DFT results

Task: estimate the revPBE result for CoFe (R-3m, rhombohedral).
Answer: N(E) within ~0.4 eV of E_F 1.220 states/eV per atom, spin polarisation in the vicinity of the Fermi level -41.09 % and maximum site-projected spin moment 2.410 Bohr magnetons
Experimentally, CoFe (ordered CsCl type, Pm-3m) has an ordered moment of 3.05 μB (for Fe, approximate).

Task: estimate the DFT (PBEsol) result for vanadium replacing titanium (8-fold site) in Ti5Si3C (P63/mcm, hexagonal) (1 out of 20).
Answer: N(E) within ~0.4 eV of E_F 0.531 states/eV per atom

Q: What does BLYP give for gallium replacing aluminum in NaAlSi (P4/nmm, tetragonal) (1-in-8 doping, with +0.75% equibiaxial strain parallel to (001))?
A: The N(E) within ~0.4 eV of E_F is 0.149 states/eV per atom.

Task: estimate the r2SCAN+rVV10 result for TaCrMoC3 (P3m1) (under +1% of biaxial strain in the (0001) plane).
Answer: N(E) within ~0.4 eV of E_F 0.408 states/eV per atom, spin polarisation in the vicinity of the Fermi level 7.91 % and maximum site-projected spin moment 2.035 Bohr magnetons

Task: estimate the DFT (PBE) result for niobium replacing zirconium in AuBe5-type ZrNi5 (1 out of 4) (remark: doubtful).
Answer: N(E) within ~0.4 eV of E_F 1.099 states/eV per atom, spin polarisation in the vicinity of the Fermi level -2.05 % and net μ_spin per cell 0.232 Bohr magnetons

Task: estimate the DFT (PBEsol) result for tantalum replacing zirconium (next to 3 N) in Zr4Al2CN (P-3m1, trigonal) (1 out of 16).
Answer: N(E) within ~0.4 eV of E_F 0.388 states/eV per atom

Task: estimate the r2SCAN meta-GGA result for a neutral missing nitrogen atom in WC-type NbN (36-atom simulation cell) (remark: doubtful).
Answer: N(E) within ~0.4 eV of E_F 0.181 states/eV per atom

Task: estimate the MS2 result for bcc Sn (Im-3m) (remark: doubtful).
Answer: N(E) within ~0.4 eV of E_F 0.512 states/eV per atom

Q: What does DFT (PBEsol) give for NiPtMn2 (I4/mmm) (remark: not the ground state)?
A: The N(E) within ~0.4 eV of E_F is 0.599 states/eV per atom, the spin polarisation in the vicinity of the Fermi level is -17.21 % and the maximum site-projected spin moment is 3.672 Bohr magnetons.

Task: estimate the r2SCAN+rVV10 result for Ba6GaBiO2 (P4/mmm).
Answer: N(E) within ~0.4 eV of E_F 0.388 states/eV per atom

Q: What does LAK give for Ta2CuPtAl4 (Cmmm, orthorhombic)?
A: The N(E) within ~0.4 eV of E_F is 0.864 states/eV per atom.

Task: estimate the DFT (PBEsol) result for Pb2FeTaO6 (P4/mmm, tetragonal) (remark: not the ground state).
Answer: N(E) within ~0.4 eV of E_F 0.263 states/eV per atom, spin polarisation in the vicinity of the Fermi level -42.24 % and maximum site-projected spin moment 3.043 Bohr magnetons
Experimentally, Pb2FeTaO6 (alloy, R3m) has an ordered moment of 3.08 μB (for Fe, 10 K, neutron powder diffraction).

Q: What does DFT (PBEsol) give for a neutral phosphorus antisite on the arsenic site in ordered TaAs0.5P0.5 (Imm2, orthorhombic) (36-atom simulation cell)?
A: The N(E) within ~0.4 eV of E_F is 0.191 states/eV per atom.

Task: estimate the DFT (PBE) result for niobium replacing titanium in TiTaC (Imma, orthorhombic) (1 out of 8) (remark: doubtful: the average over energy may be far from the value at the Fermi level itself, and can even change the other way).
Answer: N(E) within ~0.4 eV of E_F 0.587 states/eV per atom

Q: What does DFT-LDA give for Fe5Co4Ni (P4/mmm, tetragonal)?
A: The N(E) within ~0.4 eV of E_F is 1.071 states/eV per atom, the spin polarisation in the vicinity of the Fermi level is -58.97 % and the maximum site-projected spin moment is 2.624 Bohr magnetons.

Task: estimate the DFT (PBEsol) result for HfMoN2 (P3m1, trigonal).
Answer: N(E) within ~0.4 eV of E_F 0.542 states/eV per atom